Task: estimate the PET-MAD-S 1.6 (machine-learned potential) result for rhombohedral ZrTl₃Cd₃ intermetallic (No. 160) (2/2 superlattice).
Answer: bulk modulus 50 GPa

Q: What does PET-OMat-S (machine-learned potential) give for TaWRh4Ni2 (Amm2) (1 + 1 superlattice)?
A: The bulk modulus is 254 GPa.

Task: estimate the MACE-MPA-0 (machine-learned potential) result for orthorhombic Sr₂Ca₂NiCo₃ intermetallic (No. 25) (1/1 superlattice).
Answer: bulk modulus 36 GPa

In experiments on ScN (Fm-3m), the bulk modulus is 221 GPa (powder, synchrotron XRD in a diamond anvil cell to 53.9 GPa).
Q: What does vdW-DF-cx give for cubic ScN?
A: The bulk modulus is 209 GPa.

Q: What does SevenNet-l3i5 (machine-learned potential) give for orthorhombic lithium manganese chloride Li₂MnCl₄ (No. 65)?
A: The bulk modulus is 23 GPa.

Q: What does MACE-MPA-0 (machine-learned potential) give for tetragonal Zr₂Ta₂FeCo intermetallic (No. 89) (2/2 superlattice)?
A: The bulk modulus is 160 GPa.

Q: What does PBEsol give for tetragonal LaYCd₆ intermetallic (No. 123) (1/1 superlattice)?
A: The bulk modulus is 65 GPa.

Q: What does MACE-MPA-0 (machine-learned potential) give for orthorhombic BaPtGaSnGe (No. 38) (2/2 superlattice)?
A: The bulk modulus is 63 GPa.